At the PBEsol+DMFT at 600 K, paramagnetic level, Na3FeO4 in C2/c (double counting: following, kelvin: 600) shows a charge gap of the paramagnetic DMFT solution of 1.8 eV, a largest dynamically screened local magnetic moment along a single axis in the paramagnetic phase (DMFT) of 2.9 μ_B and a largest unscreened (instantaneous) local moment along one axis within DMFT of 3.20 μ_B.
According to PBEsol+DMFT at 600 K, paramagnetic, delafossite CuFeO2 (double counting: following, kelvin: 600) has a charge gap of the paramagnetic DMFT solution of 2.9 eV, a largest dynamically screened local magnetic moment along a single axis in the paramagnetic phase (DMFT) of 4.7 μ_B and a largest unscreened (instantaneous) local moment along one axis within DMFT of 4.76 μ_B. Experiment gives CuFeO2 (R-3m) a band gap of 1.15 eV (optical).
At the PBEsol+DMFT at 600 K, paramagnetic level, NaSrTc2O6 in I-42m (double counting: following, kelvin: 600) shows a charge gap of the paramagnetic DMFT solution of 0.0 eV, a m*/m_DFT from DMFT of 2.4, a γ_DMFT per f.u. of 34.9 mJ/(mol K²), a largest dynamically screened local magnetic moment along a single axis in the paramagnetic phase (DMFT) of 1.1 μ_B and a largest unscreened (instantaneous) local moment along one axis within DMFT of 2.05 μ_B.
At the PBEsol+DMFT at 600 K with a fixed double counting, paramagnetic level, HfTi2Cr3Ge3 in Amm2 (double counting: fixed, kelvin: 600) shows a charge gap of the paramagnetic DMFT solution of 0.0 eV, a m*/m_DFT from DMFT of 3.1, a γ_DMFT per f.u. of 144.3 mJ/(mol K²), a DMFT persistent local moment of 1.8 μ_B and an instantaneous local moment from dynamical mean-field theory of 2.70 μ_B.
At the PBEsol+DMFT at 600 K with a fixed double counting, paramagnetic level, LiFePt2 in P4/mmm (double counting: fixed, kelvin: 600) shows a charge gap of the paramagnetic DMFT solution of 0.0 eV, a largest dynamically screened local magnetic moment along a single axis in the paramagnetic phase (DMFT) of 2.8 μ_B and a largest unscreened (instantaneous) local moment along one axis within DMFT of 2.97 μ_B.
At the PBEsol+DMFT at 600 K, paramagnetic level, MnTi3N4 in Pm-3m (double counting: following, kelvin: 600) shows a charge gap of the paramagnetic DMFT solution of 0.0 eV, a largest dynamically screened local magnetic moment along a single axis in the paramagnetic phase (DMFT) of 3.7 μ_B and a largest unscreened (instantaneous) local moment along one axis within DMFT of 3.95 μ_B.
At the PBEsol+DMFT at 600 K with a fixed double counting, paramagnetic level, epsilon-TiO (double counting: fixed, kelvin: 600) shows a charge gap of the paramagnetic DMFT solution of 0.0 eV, a m*/m_DFT from DMFT of 1.2, a γ_DMFT per f.u. of 0.50 mJ/(mol K²), a largest dynamically screened local magnetic moment along a single axis in the paramagnetic phase (DMFT) of 0.1 μ_B and a largest unscreened (instantaneous) local moment along one axis within DMFT of 1.50 μ_B.
At the PBEsol+DMFT at 600 K, paramagnetic level, cubic SrMnO3 (double counting: following, kelvin: 600) shows a charge gap of the paramagnetic DMFT solution of 1.4 eV, a largest dynamically screened local magnetic moment along a single axis in the paramagnetic phase (DMFT) of 2.9 μ_B and a largest unscreened (instantaneous) local moment along one axis within DMFT of 3.12 μ_B. Experiment gives SrMnO3 (4H hexagonal perovskite, P63/mmc) a band gap of 2.5 eV (film, UV-Vis transmission).
At the PBEsol+DMFT at 600 K with a fixed double counting, paramagnetic level, MnCu2Zn in Fm-3m (double counting: fixed, kelvin: 600) shows a charge gap of the paramagnetic DMFT solution of 0.0 eV, a largest dynamically screened local magnetic moment along a single axis in the paramagnetic phase (DMFT) of 3.4 μ_B and a largest unscreened (instantaneous) local moment along one axis within DMFT of 3.53 μ_B.
At the PBEsol+DMFT at 600 K with a fixed double counting, paramagnetic level, Zr2Mn3P in P6_3/mmc (double counting: fixed, kelvin: 600) shows a charge gap of the paramagnetic DMFT solution of 0.0 eV, a m*/m_DFT from DMFT of 3.1, a γ_DMFT per f.u. of 84.1 mJ/(mol K²), a largest dynamically screened local magnetic moment along a single axis in the paramagnetic phase (DMFT) of 1.6 μ_B and a largest unscreened (instantaneous) local moment along one axis within DMFT of 2.53 μ_B.
According to PBEsol+DMFT at 600 K with a fixed double counting, paramagnetic, CaCu5-type LaCo5 in P6/mmm (double counting: fixed, kelvin: 600) has a charge gap of the paramagnetic DMFT solution of 0.0 eV, a m*/m_DFT from DMFT of 2.5, a γ_DMFT per f.u. of 107.1 mJ/(mol K²), a largest dynamically screened local magnetic moment along a single axis in the paramagnetic phase (DMFT) of 0.9 μ_B and a largest unscreened (instantaneous) local moment along one axis within DMFT of 1.63 μ_B.
At the PBEsol+DMFT at 600 K with a fixed double counting, paramagnetic level, CaNi5 in P6/mmm (double counting: fixed, kelvin: 600) shows a charge gap of the paramagnetic DMFT solution of 0.0 eV, a m*/m_DFT from DMFT of 1.9, a γ_DMFT per f.u. of 42.4 mJ/(mol K²), a largest dynamically screened local magnetic moment along a single axis in the paramagnetic phase (DMFT) of 0.3 μ_B and a largest unscreened (instantaneous) local moment along one axis within DMFT of 1.01 μ_B.